Computed values

formula & symmetry & method & volume [A^3/atom] & experimental value \\
\hline
K4PdAuH8 & C2/m & r2SCAN+rVV10 & 18 & - \\
ThZrB4 & P6/mmm & DFT (PBEsol) & 12 & - \\
LaLiSb$_{2}$ & P4/nmm & r2SCAN meta-GGA & 27 & - \\
SiP2 & P-3m1 & r2SCAN meta-GGA & 15 & SiP2 (Pa-3): volume = 15.28 Å³/atom (diffraction) \\